First-principles data

Formula; Symmetry; Case; expt.; Functional; Remark; Result
amorphous SiO2 with 4.1 OH per nm²; -; "C atom (in C12H34N4Zr; bonded to 2 H, N and C; one of 4 alike) of reacted Zr(NEtMe)4 (turned into C12H34N4Zr (with H2 from the slab, on O)), coverage 0.69 per nm²"; -; r2SCAN ΔSCF on r2SCAN+rVV10 geometries; "not checked against measurements; one small patch, and a learned potential made the glass; the surface is metastable, as it has a lower form; other products may be lower"; "core-level C 1s binding-energy shift (relative to C bonded to 2 H, N and C in gaseous Zr(NEtMe)4) 0.68 eV; initial-state part of the C 1s shift (relative to C bonded to 2 H, N and C in gaseous Zr(NEtMe)4) 1.38 eV; final-state (screening) part of the C 1s shift (relative to C bonded to 2 H, N and C in gaseous Zr(NEtMe)4) -0.70 eV"
4H-silicon carbide; P6_3mc; Hg-for-Si substitution, hexagonal Si site, spin moment 3 μB in charge state +1 and 2 μB in charge state 0; -; HISS; such values missed their lab check; "Franck–Condon shift dFC in charge state +1, from the geometry of charge state 0 0.30 eV; S (q = +1, from the q = 0 geometry) 6.8; effective vibrational energy ħΩ of the charge +1 state along the +1/0 configuration coordinate 34 meV; Franck–Condon shift dFC in charge state 0, from the geometry of charge state +1 0.32 eV; S (q = 0, from the q = +1 geometry) 7.0; effective vibrational energy ħΩ of the charge 0 state along the +1/0 configuration coordinate 37 meV"
amorphous 1:1:2 indium-gallium-zinc oxide; -; "O atom (bonded to 2 Ga and 1 Zn; 3.65 Å from the defect) at interstitial H (charge -1; as a hydroxyl; nearest metals Zn at 2.3 Å, Zn at 2.3 Å, Ga at 2.5 Å, Ga at 2.8 Å and In at 3.0 Å)"; -; LAK on r2SCAN geometries; "such values missed their lab check; a learned potential made the glass; metals trap two of the electrons, and in HSE06 such forms are almost never as stable as charge +1; the sign means little, as η is near 1"; ¹⁷O C_Q 4.90 MHz
bare Pt(111) slab; -; one impact of a neutral 6.8 eV Xe atom, projectile launched 30° from the normal, aimed to miss one top-layer platinum atom by 1.38 Å and another by 1.12 Å, 0 K substrate, depths taken from the highest host atom, negative above it; -; r2SCAN molecular dynamics; one trajectory, not a mean; "projectile depth after 1.3 fs -4.23 Å; projectile depth after 24 fs -3.61 Å; projectile depth after 44.4 fs -3.04 Å; projectile depth after 65 fs -2.48 Å; projectile depth after 87.8 fs -1.96 Å; projectile depth after 93.5 fs -1.88 Å"
CH2CHCC(ad) → CHCHCC(ad) + H(ad) on β-Mo2N(001) (Mo/N-terminated); -; -; -; rev-vdW-DF2; "this method missed its lab check; the program warned about an electronic state"; energy barrier for the surface reaction from the adsorbed initial state 0.54 eV
interstitially incorporated W in amorphous Ru70Ta30; -; initial guess: largest voids, structure relaxed, mean across sites; -; RPBE on r2SCAN geometries; "not checked against measurements; a learned potential made the glass"; insertion energy relative to bulk W 0.28 eV
GaP; F-43m; Mg on Ga's site at the antiphase boundary on (110), after sliding sideways from the ideal structure, charge -1, relative to its site in the bulk; -; r2SCAN (VASP); "not checked against measurements; the reference site may not be converged"; "segregation energy at a site with 3 phosphorus and 1 gallium neighbours, 0.9 Å from the fault centre 0.638 eV; segregation energy at a site with 4 phosphorus neighbours, 2.9 Å from the fault centre -0.144 eV; segregation energy at a site with 4 phosphorus neighbours, 4.9 Å from the fault centre 0.030 eV; segregation energy at a site with 4 phosphorus neighbours, 6.8 Å from the fault centre -0.076 eV"
Si–N bond-breaking reaction of Si(OH)3-NH2 (a cluster representing silicon nitride) with HF and H3PO4 in water; -; 1 M pre-complexed etchant, +3 explicit H2O, associative route; -; PBE0-D3(BJ)/SMD//B3LYP-D4; "this method missed its lab check; the change with temperature is unreliable; ωB97M-V's Si-N barriers are far below those from measured etch rates"; "common logarithm of the transition-state theory (TST) rate per bond per second with 1 molar pre-associated etchant at 80 °C 9.0; common logarithm of the transition-state theory (TST) rate per bond per second with 1 molar pre-associated etchant at 160 °C 9.4"
indium gallium oxide (amorphous, 1 In per 1 Ga); -; O atom (bonded to 3 In at 2.07 to 2.08 Å), sample 2, generated by quenching, no defect introduced; -; r2SCAN with semicore states; "such values missed their lab check; a learned potential made the glass"; ¹⁷O C_Q 5.37 MHz
indium zinc oxide (amorphous, 1 In per 1 Zn); -; O atom (bonded to 1 In and 3 Zn at 1.98 to 2.14 Å), sample 2, generated by quenching, no defect introduced; -; HSE06 on r2SCAN geometries; "such values missed their lab check; a learned potential made the glass"; ¹⁷O C_Q -2.22 MHz
an interstitial O2 molecule in amorphous In-Ga-Zn oxide (In:Ga:Zn = 2:3:1); -; -; -; HISS; "a learned potential made the glass; not checked against measurements, and a related check on crystals missed"; standard deviation over sites beside voids of the effective correlation energy U 0.43 eV
surface reaction (CH3)2NNH2_ads → N(CH3)2_ads + NH2_ads over Ir(111); -; -; -; optB88-vdW//rev-vdW-DF2; not checked against measurements; ΔrE for separately adsorbed species -0.86 eV
wurtzite beryllium oxide; P6_3mc; Ge-for-Be substitution, charge state +2; -; DFT (PBEsol); -; "on-site spring constant k_min of germanium in the most compliant direction 36.2 eV/Å²; Ge self-force constant in the principal direction of intermediate stiffness 41.8 eV/Å²; on-site force constant of Ge along the stiffest direction 41.8 eV/Å²"
the reaction AlH2(acac)* → AlH2* + acac* on Mo(110); -; acac: acetylacetonate; -; r2SCAN+rVV10//rev-vdW-DF2; this method puts whole depositions too far uphill; ΔrE for separately adsorbed species 0.17 eV
2×1-reconstructed Ge(001), otherwise H-terminated; -; "reaction Si2H6(g) → SiH3* + SiH3* (dissociative adsorption; SiH3 goes to the Ge atom and SiH3 to the Si atom) at the two atoms of one dimer (bare Ge and bare Si), lateral cell area of 2.56 nm²"; -; HSE06-D3(BJ)//r2SCAN+rVV10; not checked against measurements; "pre-reaction adsorption energy, negative when bound -0.70 eV; energy of the product relative to the separated reactants -2.55 eV"
N vacancy in the near-interface region of Si3N4 on polar-face Al0.25Ga0.75N; -; Si3N4/Al0.25Ga0.75N interface #2 (N-polar, (000-1)), 1.4 Å on the amorphous Si3N4 side, bonded to 3 Si; -; r2SCAN meta-GGA; "one site in one model; a metastable level in HSE06; the same calculation in HSE06 missed its lab check"; ε(+1/0) − E_VBM, Al0.25Ga0.75N 2.84 eV
amorphous InGaZnO4 with one O atom replaced by F; -; mean over 6 sites with 1 In + 1 Ga + 1 Zn around the replaced O; -; HSE06 hybrid DFT; "a learned potential made the glass; not checked against measurements"; "energy of reaction of ½F2 with the oxygen vacancy of charge 0 to give a filled site of charge +1 (Fermi level at the bottom of the conduction band, negative if energetically favourable) -4.60 eV; energy of reaction of ½F2 with the oxygen vacancy of charge +2 to give a filled site of charge +1 (Fermi level at the bottom of the conduction band, negative if energetically favourable) -4.58 eV"
loss of H⁺ and 2 H2O from [VOCl2(OH)(H2O)2] to form [VO2Cl2]⁻ in water; -; -; -; PBE0-D3(BJ)/SMD//B3LYP-D4 with 12 explicit outer waters; "the same calculation in ωB97M-V/SMD missed its lab check; the method's mean absolute error on like measurements is 2.2 log units; a species may have a lower form"; acid dissociation constant (pKa) at 25 °C -4.0
CoSi2; Fm-3m; (331) surface, outer planes as cut: Co/Si/Si/Co at depths of 0.0/0.3/0.9/1.2 Å; CoSi2 (Fm-3m): work function = 4.77 eV (photoemission in ultrahigh vacuum); RPBE//rev-vdW-DF2; not checked against measurements; work function 4.44 eV
zinc-blende gallium antimonide; F-43m; P-for-Ga substitution; -; r2SCAN+rVV10 with HSE06 band edges; "an unsure finite-size correction; spin-orbit coupling matters here, and is left out"; "(1+/0) charge transition level above the VBM 0.51 eV; (1+/0) charge transition level below the CBM 0.37 eV"
cubic indium phosphide; F-43m; Li_i at the In-terminated core of the Lomer dislocation, Burgers vector 1/2⟨110⟩, line along ⟨110⟩, glide plane (001), core structure: 5/7 ring, one defect per 16.7 Å of line; -; HSE06 on r2SCAN geometries; "the same calculation in r2SCAN missed its lab check in Si; includes the potential of a charged line, which depends on the cell; the crystal between the cell's cores is strongly sheared"; binding energy to the dislocation in charge state +1 (positive = attractive) 0.50 eV
the reaction CCCCC* → CCCC* + C* on Ni-terminated δ-Ni2Si(100) (axes b < a < c); -; -; -; RPBE//rev-vdW-DF2; -; energy barrier for the surface reaction from the adsorbed initial state 1.48 eV
MoO2Br2 + BCl3 → MoO(BCl2O)Br2Cl (addition, gas phase); -; -; -; transition-state theory with Eckart tunneling on PW6B95-D3(BJ)//ωB97X-D3(BJ); "not checked against measurements; may be far slower at low pressure"; "log10 of the high-pressure-limit rate constant (cm³ molecule⁻¹ s⁻¹) at 100 °C -16.7; log10 of the high-pressure-limit rate constant (cm³ molecule⁻¹ s⁻¹) at 200 °C -16.4; log10 of the high-pressure-limit rate constant (cm³ molecule⁻¹ s⁻¹) at 300 °C -16.2; log10 of the high-pressure-limit rate constant (cm³ molecule⁻¹ s⁻¹) at 400 °C -16.1"
BAs; F-43m; perfect 60° dislocation, Burgers vector 1/2⟨110⟩, line along ⟨110⟩, glide plane (111), core structure: glide set, with a 5/7 ring and a single period, dipole array with cores 17 Å apart; -; r2SCAN meta-GGA; "not checked against measurements; the cell has little or no gap, so it may not be converged"; "smallest bond angle in the boron-core dislocation structure 97 °; largest bond angle in the B core 141 °"